KNaMnO2 in Cccm
functional: r2SCAN+U
formation energy: -1.68 eV per atom

rhombohedral YIr3 in R-3m
functional: r²SCAN
formation energy: -0.65 eV per atom

BaY2Te4 in Pnma
functional: r²SCAN
formation energy: -1.85 eV per atom

CuZn2GaS4 in I-42m
functional: r2SCANh
formation energy: -0.89 eV per atom

tetragonal Nb5AlSn2 in I4/mcm
functional: r²SCAN
formation energy: -0.29 eV per atom

monoclinic HgCd5O6 in C2/m
functional: r²SCAN
formation energy: -1.08 eV per atom

A-type Y2O3
functional: r²SCAN
formation energy: -3.82 eV per atom
expt.: Y2O3 (cubic, Ia-3): formation enthalpy = -1905 kJ/mol (thermochemical tables)

monoclinic AgAlP2Se6 in C2
functional: r2SCAN+rVV10
formation energy: -0.38 eV per atom